Simulation summary

chalcopyrite magnesium silicon nitride by GGA-PBE (remark: without LO-TO splitting) → highest Γ-point phonon frequency 850 cm^-1 [lab value: MgSiN2 (wurtzite-derived orthorhombic, Pna21): highest zone-centre phonon 1026 cm⁻¹ (powder, Raman)]
wurtzite zinc sulfide (space group P63mc, #186) by MACE-MPA-0 (machine-learned potential) → C44 26.19 GPa [lab value: C44 28.6 GPa]
cubic SrTiO3 (space group Pm-3m), on the lattice of CaTiO3 by GGA-PBE → static dielectric constant κ 828.4 [lab value: unstrained SrTiO3 (cubic, Pm-3m): static permittivity 310]
WMo (space group Cmmm), -0.75% biaxial strain in the (010) plane by PET-OMAD-S (machine-learned potential) → strain energy E_s 2.264 meV/atom, mean biaxial stress (tension positive) -3.202 GPa
ordered Si0.5Sn0.5 (space group Pmma, #51), +1.5% biaxial strain in the (001) plane, other dimensions held by GGA-PBE (remark: doubtful) → DOS near E_F (about ±0.2 eV) 0.065 states/eV per atom
CoPtGeSi (space group P4mm) by LAK → average volume per atom 13.9 Å³/atom
hexagonal silver nickelate (space group P63/mmc, #194) by GGA-PBEsol → DOS near E_F (about ±0.2 eV) 0.609 states/eV per atom, spin polarization P close to the Fermi level 54.87 %, largest atomic spin magnetic moment 0.508 μ_B [lab value: AgNiO2 (2H hexagonal, charge-ordered sqrt3 x sqrt3 cell, P6322): ordered moment 1.522 μB (for Ni, 4 K, neutron powder diffraction)]
copper tantalum selenide (space group P-43m, #215), on the lattice of Cu3TaS4 by LDA → average electron effective mass 0.98 m_0